Crystal	Symmetry	System	Theory	Result	measured
wurtzite MgSe	P6₃mc	+1% (0001) biaxial strain	PBE0@PBE	calculated E_g (direct) 4.127 eV	unstrained MgSe (zinc blende, F-43m): band gap 4.05 eV (300 K)
hexagonal intermetallic SrAg₅	P6/mmm	-	rev-vdW-DF2	electronic density of states near the Fermi level (within about 0.2 eV) 0.411 states/eV per atom	-
trigonal GaBP₂	P3m1	+1% (0001) biaxial strain	GGA-PBEsol	bulk modulus B_0 105 GPa	-
cubic Na₄H₃F	Pm3̄m	-	PET-OMAD-S (machine-learned potential)	V/N 13 Å³ per atom	-
layered LiRhO2	R-3m	-	HSE06@PBE	calculated bandgap 3.3 eV	-
wurtzite BP	-	-	GGA-PBEsol	V/N 12 Å³ per atom	BP (F-43m): volume 11.68 Å³/atom (diffraction)
trigonal NbTiCN	P3m1	-	GGA-PBEsol	intrinsic resistivity at 300 K 71 μΩ·cm	-
cubic ZnSe	-	P = 1 GPa	GGA-PBEsol	VRH Poisson's ratio 0.321; polycrystalline longitudinal sound velocity 4.464 km/s; polycrystalline shear wave velocity 2.294 km/s; Θ_D (elastic) 273.1 K	ZnSe (F-43m) at ambient pressure: Poisson's ratio 0.298 (isotropic average of measured elastic constants), longitudinal speed of sound 4.58 km/s, transverse speed of sound 2.46 km/s, Debye temperature 271 K